DFT results

- HgI (space group P6$_3$mc), at p = 0.5 GPa: HSE06+D3(BJ) (remark: doubtful) electronic density of states near the Fermi level (within about 0.2 eV) 0.468 states/eV per atom, Fermi-surface average of v$_F$ 6.063 10⁵ m/s
- Lu$_2$WMo (space group P4mm): WC electronic density of states near the Fermi level (within about 0.2 eV) 0.797 states/eV per atom, Fermi-surface average of v$_F$ 3.483 10⁵ m/s
- Co$_2$Ge (space group P$\bar{6}$2m): MACE-MPA-0 (machine-learned potential) mean atomic volume 11.7 Å3/atom
- WNi$_4$Pd$_2$Zn (space group P$\bar{4}$m2): PBEsol electronic density of states near the Fermi level (within about 0.2 eV) 0.298 states/eV per atom
- SrIn$_2$SnO$_6$ (space group R$\bar{3}$): MS1 (remark: doubtful: it includes the strain energy of another functional's geometry) formation energy -1.97 eV per atom
- L10 CoPt (space group P4/mmm), -2.25% biaxial strain in the (001) plane: LDA electronic density of states near the Fermi level (within about 0.2 eV) 1.119 states/eV per atom, Fermi-surface average of v$_F$ 3.986 10⁵ m/s, spin polarization near E$_F$ -42.01 %, maximum local spin moment 1.652 μB, mean in-plane stress (negative in compression) -11.83 GPa [measured: CoPt (P4/mmm): ordered moment = 1.7 μB (for Co, on a powder)]
- Li$_5$NBr$_2$ (space group Immm), +3% isotropic strain within the (001) plane: DD-RSH-CAM calculated energy band gap 4.24 eV
- CrSi2 (space group Fddd), +3.38% shear strain between [010] and [100]: PBEsol+DMFT long-time d-shell moment in the paramagnet (maximum over sites) 0.067 μB, largest instantaneous d-shell moment m$_{inst}$ 1.815 μB
- SnBiS (space group C2/m): rev-vdW-DF2 mean atomic volume 30.1 Å3/atom
- SnPb$_2$Si$_{13}$ (space group P$\bar{4}$2m), with the lattice vectors of SnGe$_2$Si$_{13}$: PBEsol elastic modulus C$_{44}$ 50.36 GPa, Poisson's ratio (Hill) 0.324, longitudinal wave speed c$_L$ in a polycrystal 6.027 km s⁻¹, transverse elastic wave velocity in the polycrystal 3.078 km s⁻¹, Debye temperature Θ$_D$ from the average sound velocity 371.5 K
- RbLiAg$_2$Se$_2$ (space group C2/m): r²SCAN+D3(BJ)-ATM static relative permittivity 8.6
- TaNbAgCo$_3$ (space group R3m): LDA (remark: doubtful: it includes the strain energy of another functional's geometry) formation energy 0.10 eV per atom
- ZrTlAl$_2$ (space group P4/mmm): vdW-DF2 frequency of the lowest Γ-point optical mode (negative values denote imaginary frequencies) 73.66 cm-1
- ZrNi$_2$Ge$_3$ (space group I4/mmm): PBEsol mean atomic volume 15.1 Å3/atom
- ZrAl$_2$N (space group Cmmm), with the lattice vectors of ZrTi$_2$N: r2SCAN electronic density of states near the Fermi level (within about 0.2 eV) 0.510 states/eV per atom, Fermi-surface average of v$_F$ 4.985 10⁵ m/s
- GeIn$_2$S$_2$Te$_2$ (space group Pmm2), at p = 0.5 GPa: HSE06 calculated energy band gap 0.00 eV
- Ba2OsP2 (space group I4/mmm), at 2 GPa: r2SCAN cell parameter a 4.548 Å, c 14.32 Å, ρ 5.908 g/cc, nearest-neighbor distance averaged over all atoms 2.598 Å, d$_{min}$(Os–first shell) 2.199 Å, longest Os–neighbour distance in the first coordination sphere 2.199 Å
- CoCu$_6$ (space group R$\bar{3}$m): MACE-MPA-0 (machine-learned potential) shear modulus (VRH average) 51.08 GPa, E$_{Hill}$ 136.2 GPa, elastic modulus C$_{11}$ 233.7 GPa, elastic modulus C$_{12}$ 104.3 GPa, elastic modulus C$_{13}$ 75.75 GPa, elastic modulus C$_{33}$ 245.9 GPa
- CuAgP$_2$N$_4$ (space group I$\bar{4}$): SOGGA calculated energy band gap 1.77 eV
- phenacite-type Ge$_3$N$_4$, under +2.4% shear between [1$\bar{1}$00] and [11$\bar{2}$0]: MS0 (remark: doubtful) orientationally averaged effective hole mass (harmonic average) 5.492 m_0
- Nb$_5$Ir$_7$ (space group Pmm2), +1.2% isotropic strain within the (001) plane: PET-OMat-S (machine-learned potential) strain-induced change in total energy 6.199 meV per atom, mean in-plane stress (negative in compression) 5.046 GPa
- CrAsS$_4$ (space group C2/m), C2/m starting geometry (form 2): rVV10 total magnetic moment per atom 0.32 μ_B/atom
- Ag$_3$AlGa$_2$S$_6$ (space group P31m), P31m configuration, 67% heteroatomic pairs: PBEsol photon energy at which the absorption coefficient reaches 10 μm⁻¹ 2.046 eV, 589 nm reflectivity 34.45 %, refractive index at 589 nm 3.756, imaginary part of the refractive index at 589 nm 0.550, refractive index at 193 nm 2.335, imaginary part of the refractive index at 193 nm 2.187
- LiZrNiIn (space group P4/nmm): r2SCAN cell parameter a 4.652 Å, c 6.266 Å, ρ 6.653 g/cc, nearest-neighbor distance averaged over all atoms 2.684 Å